Computed values

According to PBEsol+U, tetragonal Bi2FeAlO6 in P4/mmm (at a pressure of 8 GPa) (remark: doubtful) has a largest spin moment on one atom of 4.317 μB.

At the r²SCAN+rVV10 level, triclinic CoZnO2 in P1 shows a largest spin moment on one atom of 2.388 μB.

Experiment gives CuF2 (P21/c) an ordered moment of 0.75 μB (monoclinic distorted rutile, for Cu, neutron powder diffraction). According to DFT (PBE), monoclinic CuF2 (remark: not the ground state) has a largest spin moment on one atom of 0.731 μB.

At the PBE+U level, rhombohedral Ca4VO6 in R-3c shows a largest spin moment on one atom of 0.960 μB.

At the r2SCAN meta-GGA level, MgFeB3O7 in Cmme shows a largest spin moment on one atom of 4.150 μB.

Experiment gives LaFeO3 (Pnma) at ambient pressure an ordered moment of 4.6 μB (for Fe). At the revPBE level, cubic LaFeO3 (at a pressure of 6 GPa) (remark: doubtful) shows a largest spin moment on one atom of 2.458 μB.

According to r2SCAN meta-GGA, Cs3NiFeO4 in Cmcm has a largest spin moment on one atom of 2.780 μB.

According to vdW-DF2, rhombohedral CdCu3SnSiO8 in R3m has a largest spin moment on one atom of 0.536 μB.

At the DFT (PBE) level, monoclinic Ce2Pt2CdPb in Cm ((001)-plane biaxial strain: +4.5%, cell clamped out of plane) shows a largest spin moment on one atom of 0.741 μB and a mean in-plane stress, positive in tension of 4.690 GPa.

According to r2SCAN meta-GGA, triclinic Li6V7O14 in P-1 has a largest spin moment on one atom of 1.770 μB.

At the DFT (PBEsol) level, orthorhombic CdVO3 in Cmmm shows a largest spin moment on one atom of 1.019 μB and an energy relative to the Cmcm structure of 305.6 meV/atom.

According to PBE+U, orthorhombic Eu2AuAsP in Cmc21 has a largest spin moment on one atom of 6.700 μB.

As measured, MnS (Fm-3m) has an ordered moment of 5 μB (α, for Mn, 4.2 K). According to HSE06 hybrid DFT, α-MnS in Fm-3m (remark: not the ground state) has a largest spin moment on one atom of 4.525 μB.

At the DFT (PBE) level, tetragonal LuFeIn3 in P4/mmm shows a largest spin moment on one atom of 2.290 μB.

According to mBJ, orthorhombic VSe in Cmcm (at a pressure of 2 GPa) has a largest spin moment on one atom of 2.253 μB.

According to DFT (PBE), BaCaV2O6 in P4/mmm (remark: doubtful) has a largest spin moment on one atom of 0.354 μB.

At the r2SCAN meta-GGA level, orthorhombic FeCoSb2O8 in Imm2 shows a largest spin moment on one atom of 4.100 μB.

At the DFT (PBE) level, tetragonal Ca7Fe4Ge13 in P4/m shows a largest spin moment on one atom of 1.310 μB.

According to r2SCAN meta-GGA, rhombohedral BiPCr2O6 in R3 (remark: not the ground state) has a largest spin moment on one atom of 2.840 μB.

In experiments on unstrained DyAlO3 (Pnma), the ordered moment is 8.2 μB (for Dy, 1.5 K). According to DFT (PBEsol), rhombohedral DyAlO3 in R-3c (using the PrAlO3 cell parameters) has a largest spin moment on one atom of 4.830 μB.

At the LDA+U level, CuFeZr2O6 in R3 shows a largest spin moment on one atom of 4.311 μB.

At the DFT (PBE) level, orthorhombic Mn2In3Pb2 in Pnma shows a largest spin moment on one atom of 3.570 μB.

According to r2SCAN meta-GGA, monoclinic Pb2MnSn2O8 in P21/m has a largest spin moment on one atom of 4.370 μB.

According to r2SCAN meta-GGA, orthorhombic CdMnNb2O7 in Ima2 has a largest spin moment on one atom of 4.580 μB.

According to PBE+U, trigonal NaPdVF6 in P31c has a largest spin moment on one atom of 1.850 μB.

At the PBE+U level, Eu2ZnO3 in C2/c shows a largest spin moment on one atom of 6.730 μB.

At the PBE+U level, trigonal YCuCr3O8 in P3m1 shows a largest spin moment on one atom of 2.660 μB.

As measured, unstrained FeCl3 (R-3) has an ordered moment of 4.3 μB (for Fe, at 4.2 K, by neutron diffraction). According to rVV10, molysite (FeCl3) in R-3 (+1% uniaxial strain along [11-20]) (remark: not the ground state) has a largest spin moment on one atom of 3.808 μB, an energy relative to the unstrained cell of 0.281 meV/atom and a uniaxial stress, positive in tension of 0.390 GPa.

At the DFT (PBE) level, tetragonal Cs3CuF5 in P4/mbm (uniaxial strain ε = +1.5% along [110]) shows a largest spin moment on one atom of 0.665 μB, an energy relative to the unstrained cell of 0.222 meV/atom and a uniaxial stress, positive in tension of 0.358 GPa.

According to r2SCAN meta-GGA, triclinic Bi4MnFe7O18 in P1 has a largest spin moment on one atom of 4.090 μB.

At the PBE+U level, monoclinic RhCo3O6 in Pc shows a largest spin moment on one atom of 2.430 μB.

In the lab, Ni (Fm-3m) shows an ordered moment of 0.6 μB (for Ni, reduced to saturation at 0 K). At the DFT (PBE) level, hcp Ni (ferromagnetic (0001) planes stacked antiferromagnetically) shows a largest spin moment on one atom of 0.126 μB.